DFT results

Within AM05, the (001) surface of CaZnSn intermetallic (Pnma) (7.9 Å thick film) (remark: doubtful: it includes the strain energy of another functional's geometry) is found to have a surface energy of 1.05 J/m2. Within HSE06, the (100) surface of Pt₃Cu₄ intermetallic (C2/m) (10.4 Å thick film) (remark: doubtful: it includes the strain energy of another functional's geometry) is found to have a surface energy of 1.61 J/m2. Within SCAN+rVV10, β-AgGaO₂(100) (8.2 Å thick film) is found to have a computed bandgap of 0.56 eV. When bulk AgGaO2 (Pna21) is measured, the band gap is 2.2 eV (powder). The (110) surface of In2AsSb (I-42d) (13.4 Å film) was studied in HSE06, where its computed min. direct gap equals 1.088 eV. When InAs0.50Sb0.50 (alloy, zinc blende, F-43m) is measured, the band gap is 0.11 eV (film, 5 K, magneto-infrared transmission). Within r2SCAN, the (010) surface of HfZrCoSi2 (C2/m) (5.8 Å film) is found to have a vacuum work function of 4.17 eV. Sc₂TeSe(112̄0) (P6̄m2) (9.7 Å thick film) was studied in HISS (remark: doubtful: it includes the strain energy of another functional's geometry), where its surface energy equals 0.78 J/m2. The (100) surface of FePt (C2/m) (8.6 Å film) was studied in PBEsol, where its magnetic moment equals 1.67 μB/atom. Manganese substituting for iridium (Mn_{Ir}) in sodium magnesium iridium hydride (NaMgIrH₆) (F4̄3m) (1 in every 4 substituted) was studied in r2SCAN, where its a-axis lattice constant equals 6.796 Å, its mean dopant-site bond length (CN = 6) equals 1.617 Å and its ΔV/V (per-atom volumes) equals -0.516 %. aluminum indium oxide (AlIn₃O₆) (Imm2) was studied in HSE06 (remark: doubtful: the cell and its end members may not have kept one structure), where its energy relative to the composition-weighted average of Al₂O₃ and In₂O₃ in their P63/mmc forms equals 159.4 meV/atom. PtCo₂CuRuAl₅ (Cm) was studied in PET-OMat-S (machine-learned potential), where its atomic volume equals 14.2 A^3/atom. Nickel substituting for cobalt (Ni_{Co}) in Mn₃Co intermetallic (P4/mmm) (1 in every 8 substituted) was studied in r2SCAN (remark: doubtful), where its density of electronic states g(E) within roughly 0.4 eV on either side of the Fermi level equals 0.480 states/eV per atom, its spin polarization near EF equals 6.27 %, its total spin magnetic moment of the cell equals 40.34 Bohr magnetons and its largest on-site spin moment equals 3.670 Bohr magnetons. Within HSE06, a neutral N interstitial in TaMo4N5 (Amm2) (50-atom cell) is found to have a density of electronic states g(E) within roughly 0.4 eV on either side of the Fermi level of 0.386 states/eV per atom.